Experimentally, unstrained Zn2NCl (Pna21) has a band gap of 3.21 eV. LDA (VWN) predicts that Zn2NCl (P3m1) (+2% biaxial strain in the (0001) plane, other dimensions held) has a computed band gap Eg of 0.00 eV.
LDA predicts that Mg2Zn2STe3 (Pm) ((001)-plane biaxial strain: +1.6%) has a computed band gap Eg of 0.44 eV.
As measured, Ag3Sn (Pmmn) has a volume of 18.49 Å³/atom (diffraction). SCAN predicts that Ag3Sn (Fm-3m) has a volume of 18.7 Å3/atom.
PBE predicts that Cd4Ca4As3PCl4 (P-6m2) ((0001)-plane biaxial strain: +0.5%) has a cell length a of 9.425 angstrom, a cell parameter along the c axis of 6.053 angstrom, a calculated density of 3.592 g/cc, a mean distance to the closest neighbouring atom of 2.703 angstrom, a smallest first-neighbour distance of phosphorus of 2.652 angstrom and a distance from phosphorus to the furthest atom in its first coordination sphere of 2.652 angstrom.
Experiment gives MgTiO3 (R-3) a formation enthalpy of -1572 kJ/mol (powder, 298 K, quoted from thermochemical tables). PBEsol gives LiNbO3-type magnesium titanium trioxide (R3c) a ΔEf of -3.06 eV/atom.
CHGNet 0.3.0 (machine-learned potential) predicts that Ga4SbAs3 (P-43m) has a volume of 25.3 Å3/atom.
SevenNet-l3i5 (machine-learned potential) gives Sn7Si5 (P3m1) (-2.4% [11-20] uniaxial strain) a volume of 28.7 Å3/atom.
PBE gives LaScAl2O6 (I-42m) a volume of 10.4 Å3/atom.
LDA predicts that SiGe5N8 (Pm) (under uniaxial strain of -1.5% in the [010] direction, other dimensions fixed) has an electron effective mass m* of 0.34 mₑ.
r2SCAN+rVV10 gives W2SSe3 (Pmn2_1) a computed band gap Eg of 1.13 eV.
LDA+U predicts that layered LiTiO2 (R-3m) (on the lattice of LiMoO2) has a computed band gap Eg of 0.00 eV.
r²SCAN gives VWN2 (Pmn21) (+1.5% biaxial strain in the (001) plane) a density of states N(E) averaged over approximately EF ± 0.2 eV of 0.638 states/eV per atom, a total energy per atom referenced to zero strain of 3.584 meV/atom and a mean biaxial stress (tension positive) of 3.959 GPa.
PBE predicts that Fe5Ag5C2 (F-43m) has a volume of 13.3 Å3/atom.
PBEsol predicts that AuInCo4Se8 (F-43m) has a computed band gap Eg of 0.00 eV.
PBE+D3(BJ) gives indium(II) sulfide (P6_3/mmc) (relaxed from the NiAs structure type) a density of states N(E) averaged over approximately EF ± 0.2 eV of 0.339 states/eV per atom, an average electron speed at the Fermi level of 7.186 10⁵ m/s and a ΔE relative to P63/mmc of 98.54 meV/atom.
PBE predicts that AlTaO4 (C2/m) has a computed band gap Eg of 4.23 eV.
SevenNet-0+D3(BJ) (machine-learned potential) predicts that Bi3SbTe6 (Pm) ((001)-plane biaxial strain: +3%) has a total energy per atom referenced to zero strain of 7.320 meV/atom and a mean biaxial stress (tension positive) of 1.125 GPa.
PBE+U gives BiMnSnO5 (C2/m) a computed band gap on the k-point mesh, which may exceed the true gap (0 if below 0.1 eV) of 0.73 eV.
LDA (VWN) gives silver chromium diselenide (R3m) (NM calculation) (remark: doubtful: it includes the strain energy of another functional's geometry) an energy difference ΔE relative to the ferromagnetically initialised solution of 387.6 meV per Cr atom.
When GaSe (R3m) is measured, a = 3.747, c = 23.91 Å (γ). When GaSe (hexagonal) is measured, the density is 5.03 g/cm³ (300 K). PBE+D3(BJ) gives γ-gallium monoselenide a cell length a of 3.773 angstrom, a cell parameter along the c axis of 23.77 angstrom, a calculated density of 5.056 g/cc, a mean distance to the closest neighbouring atom of 2.460 angstrom, a smallest first-neighbour distance of gallium of 2.444 angstrom and a distance from gallium to the furthest atom in its first coordination sphere of 2.477 angstrom.
LDA predicts that MnCoNi6 (P4/mmm) (+1.6% biaxial (001) strain at constant perpendicular cell length) has a density of states N(E) averaged over approximately EF ± 0.2 eV of 1.271 states/eV per atom, a spin polarisation near the Fermi level of -59.44 % and a maximum local spin moment of 3.256 μ_B.
r²SCAN predicts that Ge3C (R3m) has a ΔEf of 0.55 eV/atom.
MACE-MPA-0 (machine-learned potential) gives Mn6GaSn (P-6m2) a single-crystal elastic constant C44 of 44.85 GPa.
SevenNet-l3i5 (machine-learned potential) predicts that Sr2PNbO6 (P4/mmm) has a volume of 12.6 Å3/atom.